First-principles data

Calculations on a two-dimensional structure of Mo2 S1 Se2 Te1 (P2$_1$/m) (1 ML) with LDA yield a theoretical VBM–CBM gap of 1.3 eV. With GGA-PBE, we obtain for the (11-20) surface of NaBiS2 (R-3m) (4.1 Å film) a surface energy σ of 0.2 J/m2. With GGA-PBEsol, we obtain for C3 Ge1 Si4 (P$\bar{4}$3m) an E$_{mix}$ (ref. SiGe and SiC, both F$\bar{4}$3m) of 389.2 meV/atom. Calculations on the (11$\bar{2}$0) surface of Ba1 Ca2 S3 (P$\bar{3}$m1) (film thickness 6.2 Å) with PET-OMat-S (machine-learned potential) yield a surface energy σ of 0.8 J/m2. With PBE+D3, we obtain for SrAu2O4 (I41/a) a volume of 15 Å^3/atom. When it is measured, the volume is 13.88 Å³/atom (diffraction). With GGA-PBE, we obtain for the (0 1 0) surface of Au2 K1 Li1 S2 (Amm2) (film thickness 14.7 Å) (remark: doubtful: the cells may differ in a second way, such as a distortion that only some of them made, so their differences needn't come from the stated change) a theoretical VBM–CBM gap of 1.6 eV. With GGA-PBEsol, we obtain for the (0 0 1) surface of Ag1 Lu1 Se2 (P2$_1$2$_1$2$_1$) (film thickness 6.7 Å) a surface energy σ of 0.5 J/m2. Calculations on a neutral vacant Ga site ($\mathrm{Va_{Ga}}$) in Ga2 S2 Se2 Zn1 (Cmm2) (28-atom supercell) with LDA yield a total magnetization of the cell of 1 μB and a largest local spin magnetic moment μ$_{spin}$ of 0.106 μB. Calculations on the (1 1 0) surface of NaCl-type HfC (film thickness 13.0 Å) with GGA-PBE yield a DOS within ~0.2 eV of E$_F$ of 0.301 states/eV per atom. With r2SCAN+D3(BJ)-ATM, we obtain for substitutional S on the Se site ($\mathrm{S_{Se}}$) in beta-InSe (1 of 16 replaced) (remark: doubtful: it includes the strain energy of another functional's geometry) a ΔE$_{sub}$ of -0.2 eV. With GGA-PBEsol, we obtain for the (10$\bar{1}$0) surface of Al1 N1 Zr2 (P6$_3$/mmc) (film thickness 14.1 Å) (remark: doubtful: it includes the strain energy of another functional's geometry) a surface energy σ of 2.5 J/m2. Calculations on stephanite (Ag$_5$SbS$_4$) with SCAN yield a theoretical VBM–CBM gap of 0.9 eV. Experiment gives Ag5SbS4 (Cmc21) a band gap of 1.6 eV (stephanite). Calculations on the (0001) surface of ilmenite-type MgSnO$_3$ (R$\bar{3}$) (film thickness 4.6 Å) with GGA-PBE yield an IP of 5.5 eV. Calculations on Ca2 O8 Se1 W1 (I$\bar{4}$) with PET-OMAD-S (machine-learned potential) yield a volume of 13 Å^3/atom. Calculations on the (1 0 0) surface of Sb1 Sn1 (I$\bar{4}$m2) (film thickness 14.9 Å) with r²SCAN yield a DOS within ~0.2 eV of E$_F$ of 0.460 states/eV per atom. With GGA-PBEsol, we obtain for the (110) surface of TiRhCoAl (P4mm) (6.4 Å film) a surface energy σ of 1.9 J/m2. With GGA-PBEsol, we obtain for a (110) film of Au (about 9 Å thick, with Ag for the outermost Au) (remark: doubtful) an average nearest-neighbour interatomic distance of 2.805 Å and a separation of the outermost nuclei along the surface normal of 7.005 Å. Calculations on a neutral Li vacancy in LiMg2Pt (Fm-3m) (32-atom cell) with optB88-vdW yield a DOS within ~0.4 eV of E$_F$ of 0.332 states/eV per atom. Calculations on the (1 1 0) surface of Pt4 Ru1 (I4/mmm) (film thickness 5.9 Å) with GGA-PBEsol yield a workfunction of 5.6 eV. Calculations on Zn substituting for Co in B20 CoGe (P213) (1 in 16) with GGA-PBE yield a ΔE$_{sub}$ of 1.6 eV. With GGA-PBEsol, we obtain for As4 Au1 Ba4 Li1 Pt2 (Imm2) an avg. distance from Li to its 3 NNs of 2.494 Å. Calculations on the (0 1 0) surface of Ba1 Se2 (C2/c) (film thickness 9.6 Å) with GGA-PBE (remark: doubtful: it includes the strain energy of another functional's geometry) yield a surface energy σ of 0.6 J/m2. With PET-MAD-S 1.6 (machine-learned potential), we obtain for CuAu-I GaAlAs$_2$ a volume of 23 Å^3/atom. With HSE, we obtain for a sheet of In3GaSe4 (Pm) (1 layer) a theoretical VBM–CBM gap of 2.5 eV.